DFT results

1. LaGdO2Se in P3m1, no. 156, at the lattice parameters of LaGdO2S: DFT-PBE calculated electronic band gap 2.00 eV
2. gamma-Si3N4 in Fd-3m, no. 227, under 16 GPa pressure: revPBE hole conductivity effective mass (directional harmonic mean) 0.737 m0
3. HfSe2 in Pa-3: DFT (LDA) calculated electronic band gap 0.00 eV; vs experimental value: HfSe2 (CdI2-type layered hexagonal, P-3m1): band gap = 1.22 eV (single crystal, 300 K, optical absorption)
4. PHF2 in P2_12_12_1, no. 19, ε_biax = -0.75% in the (001) plane: vdW-DF-cx E_strain 0.179 meV per atom, average in-plane stress (tensile positive) -0.350 GPa
5. ordered RuGe0.5Si0.5 in P4/mmm, no. 123, ε_biax = -1% in the (110) plane: DFT-PBE (remark: doubtful) Fermi velocity averaged over the Fermi surface 7.808 10⁵ m/s
6. anatase-type ZrO2, at the lattice parameters of SnO2: HSE06@PBE calculated electronic band gap 5.78 eV; vs experimental value: unstrained ZrO2 (phase not stated): band gap = 5.8 eV (indirect)
7. rock-salt VN in Fm-3m: DFT-r2SCAN D_calc 6.234 g/cm³, average distance from each atom to its closest neighbor 2.053 angstrom, lattice parameter a 4.106 angstrom, avg. NN distance at the V site (6 neighbors) 2.053 angstrom; vs experimental value: density = 6.13 g/cm³ (face-centred cubic), a = 4.1 Å (fcc)
8. Mn3NiN in Pm-3m, no. 221: DFT-PBEsol (remark: doubtful) magnetization M 1.44 μ_B/atom
9. ordered In0.75Ga0.25Se in P3m1, no. 156, uniaxial [1-100] strain of -2%: MACE-MPA-0+D3(BJ) (machine-learned potential) V/N 28.7 Å³/atom
10. NbReB in Fmmm: DFT (LDA) average DOS within approximately ±0.2 eV of the Fermi level 0.675 states/eV per atom
11. CuCl, sheet: DFT-PBE lowest zone-centre optic mode frequency (negative when imaginary) 52.69 cm^-1
12. AlNbRu2 in P4/mmm, no. 123: DFT-PBE B_0 222 GPa
13. corundum-type In2S3, ε_biax = +1.6% in the (0001) plane: DFT-PBE E_strain 4.771 meV per atom, average in-plane stress (tensile positive) 2.088 GPa
14. LiAgTe in P4/nmm, no. 129: HSE06+D3(BJ) calculated electronic band gap 0.00 eV
15. GeSe, sheet: DFT-PBE calculated electronic band gap 0.83 eV
16. AuCu2I3 in P3m1: DFT-PBEsol hole conductivity effective mass (directional harmonic mean) 0.310 m0